HfWO5 (Pm)
functional: r2SCAN meta-GGA
ΔE_f: -2.81 eV/atom

geikielite (magnesium titanate) (R-3, no. 148)
functional: DFT-LDA
ΔE_f: -3.24 eV/atom
experimental value: formation enthalpy -3.26 eV/atom (298 K, Kubaschewski's thermochemical tables)

Sn4Si3GeO16 (Imm2)
functional: DFT-LDA
remark: doubtful: it includes the strain energy of another functional's geometry
ΔE_f: -2.19 eV/atom

rhombohedral YCoO3 (yttrium cobaltite) (R-3c, no. 167)
functional: DFT-LDA
ΔE_f: -2.70 eV/atom

cubic Au3W (Fm-3m, no. 225)
functional: RPBE
ΔE_f: 0.57 eV/atom

tetragonal FeZrRbAs2 (I-4m2, no. 119)
functional: MACE-MPA-0 (machine-learned potential)
remark: doubtful: it relaxed to a cell whose proportions differ from the given one's by over 8%
ΔE_f: -0.50 eV/atom

orthorhombic TaHf2C3 (Immm, no. 71)
functional: r2SCAN meta-GGA
ΔE_f: -1.07 eV/atom

Cd2PI (P3m1)
functional: PET-MAD-S 1.6 (machine-learned potential)
ΔE_f: -0.38 eV/atom

tetragonal IrCoSi4 (P4/mmm, no. 123)
functional: GGA-PBE
ΔE_f: -0.47 eV/atom

rhombohedral ordered GaAl0.5In0.5O3 (R3, no. 146)
functional: MACE-MPA-0 (machine-learned potential)
ΔE_f: -2.19 eV/atom

YIn3Al4O12 (R3)
functional: MACE-MPA-0 (machine-learned potential)
ΔE_f: -2.58 eV/atom

rhombohedral ordered Mg0.5Cd0.5Te (R3m, no. 160)
functional: r2SCAN+rVV10
remark: doubtful: it includes the strain energy of another functional's geometry
ΔE_f: -0.76 eV/atom